Simulation summary

Within PBE0@PBE, defect chalcopyrite Al2CdS4 [I-4] (+2.4% biaxial strain in the (110) plane, other dimensions held) is found to have a calculated energy band gap of 4.4 eV. Experimentally, unstrained Al2CdS4 (tetragonal, I-4) has a band gap of 4.2 eV (approximate).
C2K2Pt [P-3m1] was studied in r²SCAN, where its calculated energy band gap equals 1.1 eV.
Within PBE0@PBE, CdO3Sn [C2/m] is found to have a calculated energy band gap of 2.5 eV. As measured, CdO3Sn (Pnma) has a band gap of 3.0 eV (powder).
MgS [P63mc] was studied in HSE06@PBE, where its calculated energy band gap equals 4.5 eV.
MgO6SnZn3 [R3m] (-1% uniaxial strain along [1-100]) was studied in GGA-PBE (remark: doubtful: the gap is so narrow that the bands may be crossed or inverted), where its calculated energy band gap equals 0.1 eV.
Within PBE+D3(BJ), MoS3SeW [P3m1] (+2.25% shear strain between [1-100] and [11-20]) is found to have a calculated energy band gap of 0.7 eV.
A two-dimensional crystal of GaSe was studied in PBEsol+SOC, where its calculated energy band gap equals 2.1 eV.
Within DFT-LDA, GeS4Sb2 [I-4m2] (on the lattice of GeSb2Se4) is found to have a calculated energy band gap of 0.0 eV.
BN [F-43m] was studied in GW (G₀W₀@PBE), where its calculated energy band gap equals 6.0 eV. As measured, it has a band gap of 6.0 eV (cubic (zincblende), indirect).
HfO8Zr3 [Pm] (-2.4% biaxial strain in the (001) plane) was studied in HSE06@PBE, where its calculated energy band gap equals 6.2 eV.
Within revPBE+D3(BJ), β-N4Sn3 (-3% biaxial strain in the (0001) plane, other dimensions held) is found to have a calculated energy band gap of 0.2 eV. Experiment gives unstrained N4Sn3 (Fd-3m) a band gap of 1.6 eV (powder, soft X-ray absorption and emission spectroscopy).
CuLi3O3 [P4_2/mnm] was studied in HSE, where its calculated energy band gap equals 2.8 eV. Experiment gives CuLi3O3 (phase not stated) a band gap of 0.88 eV (298 K, n-type).
Within HSE06@PBE, a two-dimensional crystal of MoSSe is found to have a calculated energy band gap of 2.3 eV.
Within HSE03, Pb6SSe3Te2 [P3m1] is found to have a calculated energy band gap of 0.7 eV.
anatase-type O2Sn [I4_1/amd] (+3% uniaxial strain along [001]) was studied in LDA (VWN), where its calculated energy band gap equals 1.5 eV. As measured, unstrained O2Sn (P42/mnm) has a band gap of 3.6 eV (bulk).
Within revPBE, AuCu5Sn6 [P-3m1] (+1.5% biaxial strain in the (10-10) plane) is found to have a calculated energy band gap of 0.0 eV.
Within PBEsol+D3(BJ), cubic Rb2Se (+2.4% biaxial strain in the (110) plane) is found to have a calculated energy band gap of 1.6 eV.
AlN4Y3 [R-3m] (on the lattice of Y3ScN4) was studied in HSE, where its calculated energy band gap equals 1.5 eV.
Within GGA-PBE, AgBiClN [R3m] is found to have a calculated energy band gap of 0.7 eV.
ClMg2MoN2 [P-6m2] was studied in PW91, where its calculated energy band gap equals 0.0 eV.
CuMgP [Pnma] (+1.5% shear strain between [100] and [001]) was studied in GGA-PBEsol, where its calculated energy band gap equals 0.0 eV.
Within GGA-PBE, CuTi [P6_3/mmc] is found to have a calculated energy band gap of 0.0 eV.
LaO12Sb5 [R-3m] was studied in HSE06@PBE, where its calculated energy band gap equals 4.6 eV.
Within DFT-LDA, MoO6Te [Pmm2] (at 6 GPa) is found to have a calculated energy band gap of 0.0 eV.